Calculated properties

compound & space group & system & method & remark & result & expt. \\
\hline
In$_{5}$AsSb$_{4}$ & No. 160 & - & DFT-LDA & doubtful & density of states within about 0.2 eV of the Fermi level 0.033 states/eV per atom & - \\
rock-salt PbTe & Fm-3m & +2% biaxial strain in the (001) plane & SevenNet-0 (machine-learned potential) & - & volume 36.7 Å³ per atom & unstrained PbTe (Fm-3m): volume = 33.90 Å³/atom (diffraction) \\
RbVMnO$_{6}$ & No. 74 & ε$_{biax}$ = +1.5% in the (100) plane & SevenNet-0 (machine-learned potential) & - & energy relative to the unstrained cell 2.719 meV/atom; mean in-plane stress, positive in tension 2.058 GPa & - \\
Cd$_{2}$ZnSeTe$_{2}$ & No. 44 & - & Stillinger-Weber (force field) & without LO-TO splitting & top optical phonon 290 cm⁻¹ & - \\
In2PBi & R3m & - & DFT (r2SCAN) & - & volume 31.7 Å³ per atom & - \\
GeSSe & P3m1 & - & PBE+D3(BJ) & doubtful & elastic constant C11 100.4 GPa & - \\
InGa$_{2}$PBi$_{2}$ & No. 156 & - & PET-OMat-S (machine-learned potential) & - & shear modulus (Hill average) 15.01 GPa; Young's modulus (Hill average) 39.74 GPa; elastic constant C11 54.18 GPa; elastic constant C12 26.51 GPa; elastic constant C13 26.86 GPa; elastic constant C33 72.69 GPa & - \\
ZrCr$_{2}$N$_{3}$ & No. 71 & - & r2SCAN+rVV10 & - & density of states at the Fermi level 0.186 states/eV per atom; spin polarisation near the Fermi level -20.71 %; largest spin moment on one atom 2.348 μB & - \\
ilmenite-type ZnTiO$_{3}$ & No. 148 & - & DFT (PBEsol) & - & volume 10.3 Å³ per atom & - \\
VFeSb & F-43m & - & MACE-MPA-0 (machine-learned potential) & without LO-TO splitting & top optical phonon 215 cm⁻¹ & - \\
CaMgSi & No. 62 & uniaxial strain ε = +2.4% along [001] & hybrid DFT (HSE06) & doubtful: the step to a band edge, which was taken from another method's bands, may not hold here & theoretical band gap 0.30 eV & unstrained CaMgSi (Pnma): band gap = 0.26 eV (photoemission) \\
Y$_{2}$Pd$_{2}$BiSb & No. 160 & - & vdW-DF-cx & doubtful: it includes the strain energy of another functional's geometry & energy of formation -1.04 eV per atom & - \\
W$_{2}$Mo & No. 69 & uniaxial strain ε = +0.75% along [010] & DFT (r2SCAN) & - & lattice constant a 3.161 Å; lattice constant b 4.509 Å; lattice constant c 13.42 Å; density 16.10 g/cm³; mean distance to the nearest neighbour 2.736 Å; shortest distance from W to its first shell of neighbours 2.736 Å & - \\
VC & No. 187 & - & DFT-LDA & - & density 5.934 g/cm³; mean distance to the nearest neighbour 2.076 Å; lattice constant a 2.780 Å; lattice constant c 2.631 Å; shortest distance from V to another atom 2.076 Å & VC (Fm-3m): density = 5.8 g/cm³ \\
Ge$_{4}$Si & No. 74 & ε$_{biax}$ = +3% in the (001) plane & DFT (PBEsol) & doubtful & energy relative to the unstrained cell 15.04 meV/atom & - \\
KCuH$_{2}$O$_{2}$ & No. 38 & at 6 GPa & PET-MAD-S 1.6 (machine-learned potential) & - & volume 10.2 Å³ per atom & - \\